At the DFT (PBEsol) level, ordered GaSb0.75As0.25 (R3m) shows a near-Fermi-level density of states (DOS, window half-width ≈ 0.2 eV) of 0.038 states/eV per atom.
According to HSE06 hybrid DFT, Pb3CdSe2Te2 (R3m) (lattice parameters set to Hg3CdSe2Te2 values) has a calculated direct gap E_g,dir of 0.865 eV.
According to r2SCAN meta-GGA, GaAl2P2Sb (I-4m2) has a mean atomic volume of 23.2 A^3/atom.
At the r2SCAN meta-GGA level, Sr2CaBN3 (P4/mmm) shows a mean atomic volume of 16.5 A^3/atom.
According to DFT (PBEsol), RbInF2Cl2 (P4/mmm) (remark: without LO-TO splitting) has a maximum zone-center phonon frequency (no LO-TO splitting) of 484 cm⁻¹.
According to r2SCAN meta-GGA, PbPdPt2O6 (Cmmm) has a mass density of 10.65 g/cm³, a mean nearest-neighbour distance of 2.062 Å, a cell parameter a of 7.359 Å, a b of 10.55 Å, a c-axis lattice parameter of 3.212 Å and a mean bond length between the Pb site and its 8 nearest neighbours of 2.540 Å.
At the optB88-vdW level, CuC2N3 (copper(I) dicyanamide) (Cmcm) (+2% equibiaxial strain in (001)) shows a strain-induced change in total energy of 1.133 meV/atom and an average in-plane stress (tensile positive) of 0.675 GPa.
According to HSE06 hybrid DFT, A7 elemental antimony (+1.5% equibiaxial strain in (10-10)) has a mean atomic volume of 31.8 A^3/atom. When unstrained Sb (R-3m) is measured, the volume is 30.21 Å³/atom (299 K, diffraction).